Sr2AgGe3 [Fmmm] by r2SCAN meta-GGA => color coordinate L* 72, a* value -2, b* (CIELAB color) -2, C* 2
TaRu2Te6 [C2/m] by r2SCAN+rVV10 => mean Ru Bader volume 16.6 Å3, mean Ta Bader volume 15.2 Å3, mean Te Bader volume 30.9 Å3
LiMn(AsO4)(CO3) [P2_1] by HSE06 hybrid DFT => largest magnitude of the magnetisation integrated over one Mn-centred atomic sphere 2.67 μB
Sc6FeCo [I4/mmm] by r2SCAN meta-GGA => reflectance at a wavelength of 450 nm 49 %, reflectance at a wavelength of 550 nm 46 %, reflectance at a wavelength of 633 nm 46 %, reflectance at a wavelength of 650 nm 48 %
NiPdSi [P-62m] by r2SCAN meta-GGA (remark: metallic, and in good metals electrons carry most of the heat) => carrier thermal conductivity at 300 K according to the Wiedemann–Franz law 40 W/(m K), B/G 2.91, longitudinal wave velocity 5.90 km/s, transverse sound velocity 2.87 km/s, Debye sound velocity vD 3.22 km/s, Debye temperature 414 K, theoretical minimum κL 1.2 W/(m K)
Pd8Bi2Sb [Immm] by r2SCAN meta-GGA => number of electrons in occupied 5s states per Sb atom 1.6, mean energy of the filled antimony 5s states measured from the Fermi level -10.30 eV, number of electrons in occupied 5p states per Sb atom 3.2, mean energy of the filled antimony 5p states measured from the Fermi level -4.73 eV
Ti3Cu2Au2 [I4/mmm] by r2SCAN meta-GGA => formation enthalpy -0.34 eV per atom
cubic perovskite SrSiO3 by r2SCAN meta-GGA => compression modulus 229 GPa [lab value: bulk modulus = 211 GPa (diamond-anvil cell P-V data)]
GaAsO3 [Pcca] by r2SCAN meta-GGA => E_above_hull 128 meV per atom, E_coh per atom 4.39 eV per atom, crystallographic density Dx 5.06 g/cm³
KTl2MnCl6 [P-1] by r2SCAN+U+rVV10 => mean K Bader volume 20.4 Å3, mean Tl Bader volume 33.2 Å3, mean Mn Bader volume 9.5 Å3, mean Cl Bader volume 30.6 Å3
CsEr6CI12 [R-3] by r2SCAN+rVV10 => rigidity modulus 15.8 GPa, elastic modulus (E) 38.5 GPa, Poisson ratio (ν) 0.22, crystallographic density Dx 6.26 g/cm³, hydrostatic bulk modulus 22.8 GPa, elastic anisotropy (universal index) 0.07
BaRh6Ge4 [P-6m2] by r2SCAN meta-GGA => rigidity modulus 74.4 GPa, elastic modulus (E) 195 GPa, Poisson ratio (ν) 0.31, crystallographic density Dx 9.79 g/cm³, hydrostatic bulk modulus 169 GPa, elastic anisotropy (universal index) 0.13